DFT results

* PtSeS (space group P2₁/m): HSE06 hybrid DFT computed band gap of the monolayer 2.29 eV
* ordered MgSiAs₁.₅P₀.₅ (space group C2), Nb atom occupying a Si lattice site (Nb_Si): r2SCAN with HSE06 band edges no. of unpaired e⁻ (charge +1) 0.00, no. of unpaired e⁻ (charge 0) 1, no. of unpaired e⁻ (charge -1) 2
* GaAl₂N₃ (space group Cm), (101) facet, top layer Al₃N₃, then Ga₂AlN₃, from the bulk band edges: r2SCAN meta-GGA valence band maximum below the vacuum level 6.08 eV
* perovskite SrIrO3 (space group Pnma), dilute Al solute: r2SCAN meta-GGA (remark: it replaces Ir) enthalpy of dissolution per solute atom at saturation -0.16 eV, ΔV -8.2 Å³ per solute atom
* ZrTe₃O₈ (space group Ia3̄): r2SCAN meta-GGA volume 15.4 Å3/atom [experiment: volume 15.06 Å³/atom (293 K, diffraction)]
* CaFe4O6 (space group Cmcm): r2SCAN+U distance to the convex hull 22 meV atom⁻¹, theoretical density 5.12 g/cm³
* 2H-tungsten disulphide, C atom occupying a S lattice site next to a Nb atom occupying a W lattice site (C_S–Nb_W): HSE06 hybrid DFT (remark: shallow levels aren't counted) highest stable charge state -1 e, lowest stable net charge -2 e
* gallium(III) nitride, Be in an interstitial position (Beᵢ): HSE06 hybrid DFT (remark: shallow levels aren't counted) charge state stable across the entire band gap 2 e
* gamma-Ca2SiO4 (space group Pnma), neutral O vacancy, site 8d at 0.16 0.56 0.3, O-rich: r2SCAN meta-GGA formation enthalpy 6.36 eV
* Sc₂Pd₂In (space group P4/mbm), (110) facet, top layer half a layer of In, then Sc: r2SCAN meta-GGA half the trace of the surface stress tensor (tensile positive) 1.2 N/m
* alpha-TiPd, (101) facet, top layer Pd, then Pd: r2SCAN meta-GGA electron work function 4.43 eV
* CaTi2O4-type magnesium chromite, (130) facet, top layer O, then Mg: r2SCAN+U shift of the outer O atoms toward the vacuum, relative to the slab midplane 0.06 Å
* chalcopyrite ZnSiAs2 (space group I-42d), interstitial H: r2SCAN with HSE06 band edges (1+/1-) charge transition level above the VBM 0.79 eV, (1+/1-) charge transition level below the CBM 0.98 eV
* MgPd₄Au₃ (space group I4/mmm), (101) facet, top layer Pd, then Au and Pd: r2SCAN meta-GGA electron work function 5.02 eV
* gallia (space group C2/m), K interstitial migration, β-phase, charge state +1: r2SCAN meta-GGA migration barrier along [0 1 0] 0.39 eV, upper-bound migration energy E_m parallel to the (2 0 1) plane 2.22 eV, 3D migration energy E_m (upper bound) 2.32 eV
* ordered Mg₀.₂Hg₀.₈S (space group I4̄m2), (100) facet, top layer MgHg₄S₅, then MgHg₄S₅, from the bulk band edges: HSE06 hybrid DFT E_vac − E_CBM 5.31 eV
* BaNi₂Ge₂ (space group I4/mmm), (001) facet, top layer half a layer of Ba, then Ge: r2SCAN meta-GGA electron work function 1.29 eV
* Re₆Se₇I₄ (space group R3c), Re-site vacancy (V_Re), site 18b at 0.16 0.02 0.57: r2SCAN+rVV10 with HSE06 band edges (remark: further charges may be stable) (2-/3-) charge transition level above the VBM 2.42 eV, (2-/3-) charge transition level below the CBM 0.07 eV
* Hf₂TeS₆ (space group C2/m), Nb atom occupying a Hf lattice site (Nb_Hf): r2SCAN+rVV10 with HSE06 band edges (remark: further charges may be stable) no. of unpaired e⁻ (charge +1) 0.00, no. of unpaired e⁻ (charge 0) 1, no. of unpaired e⁻ (charge -1) 2
* ordered Hf₀.₅Zr₀.₅O₂ (space group P2₁), Y atom occupying a Zr lattice site (Y_Zr): r2SCAN with HSE06 band edges no. of unpaired e⁻ (charge +1) 0.00, no. of unpaired e⁻ (charge 0) 1, no. of unpaired e⁻ (charge -1) 0.00
* Sc₇BCl₁₂ (space group R3), (101̄0) facet, top layer Cl, then Cl, Cl, Sc (out of ScCl), Cl, Sc, Cl, ScCl and ScB, from the bulk band edges: r2SCAN meta-GGA valence band maximum below the vacuum level 4.14 eV
* TiSi₂O₆ (space group C2/c), P atom occupying a Si lattice site (P_Si), in the growth that favours it most: r2SCAN with HSE06 band edges E_f(q = +1, E_F = E_VBM) -3.83 eV, E_f(q = 0, E_F = E_VBM) 0.39 eV
* α-aluminium oxide, Ge atom occupying an Al lattice site next to a Zn atom occupying an Al lattice site (Ge_Al–Zn_Al): HSE06 hybrid DFT (2+/1+) charge transition level above the VBM 0.10 eV, (2+/1+) charge transition level below the CBM 8.01 eV, (1+/0) charge transition level above the VBM 0.44 eV, (1+/0) charge transition level below the CBM 7.67 eV, (0/2-) charge transition level above the VBM 6.13 eV, (0/2-) charge transition level below the CBM 1.98 eV
* hcp erbium metal, (101̄0) facet, top layer Er, then Er: r2SCAN meta-GGA (remark: 4f moments left out) magnetization integrated within the sphere around each topmost Er atom 0.23 μ_B